First-principles data

PET-OMat-S+D3(BJ) (machine-learned potential) gives MgTe in F-43m an average volume per atom of 33 Å3/atom. Experiment gives MgTe (P63mc) a volume of 32.42 Å³/atom (diffraction).
r²SCAN gives the strontium lutetium gold sulfide SrLuAuS3 in Cmcm an average volume per atom of 22 Å3/atom.
r²SCAN predicts that ordered Sr0.5Ca0.5AuZn in P-3m1 has an average volume per atom of 23 Å3/atom.
HSE06 gives AuPO4 in I-4 an average volume per atom of 13 Å3/atom.
r²SCAN gives ordered Ga0.5Al0.5As0.75Sb0.25 in Cmm2 an average volume per atom of 24 Å3/atom.
r²SCAN predicts that the Hf-Ni compound HfNi4 in I4/m has an average volume per atom of 12 Å3/atom.
SOGGA predicts that ordered In0.25Ga0.5Al0.25Sb in I-4 has an average volume per atom of 30 Å3/atom.
PBEsol gives Zr2Ag in Immm an average volume per atom of 21 Å3/atom. Experimentally, Zr2Ag (I4/mmm) has a volume of 21.08 Å³/atom (diffraction).
PBEsol gives Ba2Ag5BiSe6 in C2/m an average volume per atom of 25 Å3/atom.
r²SCAN predicts that RbO2Cl in Cmcm has an average volume per atom of 20 Å3/atom.
r2SCAN+D3(BJ)-ATM gives In2SiGeO7 in Imma an average volume per atom of 10 Å3/atom.
LDA gives the Nb-Al compound NbAl2 in P6/mmm an average volume per atom of 16 Å3/atom.